First-principles data

With DFT-PBEsol, we obtain for the (010) surface of HfSnS4 [Pc] (18.9 Å film) a conduction band minimum below the vacuum level of 5.50 eV.
Calculations on Ti2N2O [Cmc21, no. 36] with MACE-MPA-0+D3(BJ) (machine-learned potential) yield a V/N of 16.0 Å^3/atom.
With HSE06@PBE, we obtain for a (10-10)-oriented surface of wurtzite BeO (d_slab = 14.0 Å) an ionization potential of 8.42 eV.
With mBJ, we obtain for the Sb_Pb defect in tetragonal PbTiO3 [P4mm, no. 99] (Sb doping level: 25%) a total magnetic moment per cell of 1 μ_B and a maximum site-projected spin moment of 0.257 μ_B.
Calculations on a (11-20)-oriented surface of MgCdZnO3 [P3m1, no. 156] (d_slab = 7.7 Å) with DFT-PBEsol yield a surface energy of 1.56 J/m^2.
Calculations on a (001)-oriented surface of beta-ZrSi (d_slab = 13.2 Å) with DFT (LDA) yield an average DOS within approximately ±0.2 eV of the Fermi level of 0.370 states/eV per atom.
With DFT-PBE, we obtain for the Pd_Cu defect in Cu2InAlO4 [C2/m, no. 12] (Pd doping level: 25%) a total magnetic moment per cell of 0.954 μ_B and a maximum site-projected spin moment of 0.395 μ_B.
Calculations on LaGe2NbO8 [I-4m2, no. 119] with DFT-r2SCAN yield a bulk modulus B of 178 GPa.
Calculations on Zr4Co4BiSb3 [P-43m, no. 215] with PET-OMat-S (machine-learned potential) yield a V/N of 19.2 Å^3/atom.
Calculations on a sheet of MoVS3Te [Pm] (2 layers) with DFT-r2SCAN yield an average DOS within approximately ±0.2 eV of the Fermi level of 0.364 states/eV per atom, an electron spin polarization in an energy window around EF of -52.25 % and a maximum site-projected spin moment of 0.899 μ_B.
Calculations on a sheet of ZrOS [P3m1] (1 layer) with rev-vdW-DF2 yield a cleaving energy of 0.44 J/m^2.
With DFT-PBEsol, we obtain for TaMnSi [P31m] a unit-cell parameter a of 6.342 Å and a lattice constant c of 3.459 Å.
Calculations on TiWCN [P3m1, no. 156] with DFT-r2SCAN yield an average DOS within approximately ±0.4 eV of the Fermi level of 0.173 states/eV per atom, an electron spin polarization in an energy window around EF of -8.80 % and a maximum site-projected spin moment of 0.728 μ_B.
With DFT-PBEsol, we obtain for YFe3 [R-3m, no. 166] an average DOS within approximately ±0.4 eV of the Fermi level of 1.036 states/eV per atom, an electron spin polarization in an energy window around EF of -15.04 % and a maximum site-projected spin moment of 2.207 μ_B. When YFe3 (R-3m) is measured, the ordered moment is 1.77 μB (polycrystal, for Fe, 2 K, mean over Fe sites).
With DFT-PBE, we obtain for the Vac_Si^0 defect (next to 2 Mo, 3 Nb and 4 Pd) in NbMoPd2Si2 [Pmn21, no. 31] (24 atoms per supercell, pure elements as reference) a ΔEf of 2.45 eV.
Calculations on InBiTaSbO8 [Cm, no. 8] with DFT-PBEsol (remark: doubtful) yield an electron effective mass of 1.24 mₑ.
Calculations on InGa2AlO6 [R3] with SevenNet-0 (machine-learned potential) yield a GH of 75.95 GPa, a Young's modulus (Voigt–Reuss–Hill average) of 200.4 GPa, an elastic stiffness c11 of 324.5 GPa, an elastic stiffness c12 of 156.6 GPa, an elastic stiffness c13 of 110.1 GPa and an elastic stiffness c33 of 275.3 GPa.
With PET-MAD-S 1.6 (machine-learned potential), we obtain for TiTa2AlC2 [P3m1] an elastic stiffness c44 of 144.3 GPa and a ν (Hill average) of 0.198.
With SevenNet-l3i5 (machine-learned potential), we obtain for a (110)-oriented surface of TiNbC2 [P4/mmm, no. 123] (d_slab = 4.4 Å) a surface energy of 1.75 J/m^2.
With PET-OMat-S (machine-learned potential), we obtain for the (100) surface of PtNiGeSi [Pmn21] (5.4 Å film) a surface energy of 1.31 J/m^2.
With DFT (LDA), we obtain for the (100) surface of MnVO4 [Cmmm] (12.6 Å film) a calculated VBM–CBM gap of 0.00 eV.
With DFT-PBEsol, we obtain for Si7Ge6Sn [Cm, no. 8] a unit-cell parameter a of 6.866 Å, a unit-cell parameter b of 3.964 Å and a lattice constant c of 22.79 Å.
With MACE-MPA-0 (machine-learned potential), we obtain for InGaAlSbAs2 [C2] a bulk modulus B of 55 GPa.
Calculations on a 2D slab of ordered HfSe1.5Te0.5 [Cm, no. 8] (1 monolayer) with vdW-DF-C09 yield a calculated VBM–CBM gap of 0.00 eV.
Calculations on YSc2Al2N5 [C2/m, no. 12] with revTPSS (remark: doubtful: it includes the strain energy of another functional's geometry) yield a formation energy referenced to the I4/m phases of YSc4N5 and YAl4N5 of 72.33 meV/atom.
With rev-vdW-DF2, we obtain for a 2D slab of Hf2ZrTiN4Br4 [Fmm2, no. 42] (1 monolayer) a direction-averaged hole mass mh (harmonic mean) of 0.389 mₑ.
With PBE+D4, we obtain for a (100)-oriented surface of BaAl2Te4 [I422, no. 97] (d_slab = 4.2 Å) an ionization potential of 5.23 eV.
With DFT-PBE, we obtain for a sheet of HfTiS4 [P2/m] (1 layer) a conduction band minimum below the vacuum level of 5.63 eV.
Calculations on a neutral In vacancy (site 2 of 3) in In3GaP4 [P1] (32-atom cell, from the pure elements) with MACE-MPA-0+D3(BJ) (machine-learned potential) yield a ΔEf of 2.57 eV.
Calculations on Cu substituting for Cd in CdZn3O4 [Pm] (1 in 4) with DFT (LDA) yield a total magnetic moment per cell of 1.073 μ_B and a maximum site-projected spin moment of 0.559 μ_B.
With PBE+D3, we obtain for the As_S defect (site 3 of 5) in Zn6S5Se [P3m1, no. 156] (1/20 substitution) (remark: doubtful: it includes the strain energy of another functional's geometry) a substitution energy of 2.69 eV.
With DFT-PBE, we obtain for the Vac_Mg^0 defect in MgO [Fm-3m, no. 225] (calculated in a cell of 54 atoms) a total magnetic moment per cell of 1.996 μ_B and a maximum site-projected spin moment of 0.161 μ_B.